According to r2SCAN+rVV10, the (110) surface of YbNiSb (F-43m) has a WF of 3.58 eV.
At the HSE06 level, La2MgNiO6 (R-3) shows an enthalpy of formation of -2.63 eV/atom.
According to band alignment (HSE06, as a correction to r2SCAN+rVV10), a (001)-oriented surface of SrSeO3 (P21/m) (remark: about 0.4 eV more on a face of like energy) has a minimum band offset relative to CdTe (HSE06) of 0.69 eV and a hybrid-functional (HSE06) hole barrier ΔEv from CdTe for the most stable surface of 0.69 eV.
According to r²SCAN, Y2Ni2In (P4/mbm) has a mean atomic volume of 19.9 Å³/atom.
At the r²SCAN level, the (10-12) surface of WFe2 (P63/mmc) shows a surface energy per unit area of 2.91 J/m².
According to DD-RSH-CAM with spin-orbit coupling, Tl2CdTe2 (P21/c) has a calculated excess of the smallest direct bandgap over the fundamental bandgap at the DD-RSH-CAM level of 0.16 eV.
At the r2SCAN+rVV10 level, CaCd2P2 (P-3m1) shows a mean atomic volume of 22.1 Å³/atom. Experiment gives CaCd2P2 (P-3m1) a volume of 22.28 Å³/atom (diffraction).
At the r2SCAN+rVV10 level, ordered MoTe0.5Se1.5 (P3m1) shows a rigidity modulus of 34 GPa and an E of 82 GPa.
According to r²SCAN, BiGaO2 (P63/mmc) has a B0 of 143 GPa.
At the r²SCAN level, a (0001)-oriented surface of Mn6Fe7 (R-3m) shows a surface energy per unit area of 2.11 J/m².
According to r²SCAN, a (013)-oriented surface of CaAgSb (Pnma) has a surface energy per unit area of 0.70 J/m².
According to HSE06, CuGaTeS (Cc) has a HSE06 hole complexity factor of 0.7, a HSE06 hole effective mass along the lightest direction of 0.38 m0, a mh* in the heaviest direction (HSE06) of 0.89 m0, a minimum vertical separation between the two highest valence bands near the VBM (HSE06) of 0.10 eV, an assured Nv*K* for holes (HSE06) of 0.7 and an assured hole density-of-states effective mass (HSE06) of 0.46 m0.
At the r2SCAN+rVV10 level, InSb2Se (P-1) shows a calculated minimum direct energy gap of 0.87 eV.
At the evGW0 level, Rb2S5 (P212121) shows a calculated band gap of 3.84 eV.
At the HSEsol level, ordered Hg0.0625Cd0.4375Zn0.5Te0.75Se0.25 (P1) shows an enthalpy of formation of -0.59 eV/atom.
According to r²SCAN, W2B3 (Imm2) has an enthalpy of formation of -0.30 eV/atom.
At the r²SCAN level, Fe7Al (P4/mmm) shows a calculated band gap of 0.00 eV.
At the r²SCAN level, SrMg9Ga3 (C2/m) shows an enthalpy of formation of -0.15 eV/atom.
According to HSE06+D3, ZnAlAsS (R3m) has an enthalpy of formation of -0.75 eV/atom.
At the RPBE level, a (10-1)-oriented surface of Mo2SbS2 (P21/m) shows a ΔE_ads of undissociated H2O at the RPBE level of -0.27 eV.
According to r²SCAN, Cu8Zn7Mo12O48 (P1) has a B0 of 72 GPa.
According to HSE06, BaSr3Bi2O (I4mm) has an electron complexity factor (HSE06) of 1.4, a smallest principal electron effective mass (HSE06) of 0.16 m0, an effective mass m* of electrons along the axis of largest mass from the HSE06 hybrid functional of 0.98 m0, a smallest HSE06 direct gap between the first and second conduction bands near the band edge of 0.62 eV, an assured HSE06 conduction-band complexity factor of 1.4 and an assured HSE06 electron DOS effective mass of 0.27 m0.
At the r2SCAN+rVV10 level, a (102)-oriented surface of HfNi3 (Pmmn) (spin polarization neglected) shows a WF of 4.58 eV.
At the r²SCAN level, VCrCo6 (P-6m2) shows a rigidity modulus of 117 GPa and an E of 288 GPa.